C4H12Cl2CuN20 (P4nc): theory against experiment

Lattice constant c
- calculated, r2SCAN+D3(BJ): 8.742 Å
- experiment: 8.851 Å (294 K, diffraction)

Volume
- calculated, r2SCAN+D3(BJ)-ATM: 10.01 Å³/atom
- calculated, r2SCAN+rVV10: 9.84 Å³/atom
- calculated, rVV10: 10.09 Å³/atom
- calculated, HSE06+D3(BJ): 10.07 Å³/atom
- calculated, SevenNet-l3i5+D3(BJ) (machine-learned potential): 9.97 Å³/atom
- calculated, r2SCAN+D3(BJ): 9.936 Å³/atom
- experiment: 10.27 Å³/atom (294 K, diffraction)

Lattice constant a
- calculated, r2SCAN+D3(BJ): 9.416 Å
- experiment: 9.513 Å (294 K, diffraction)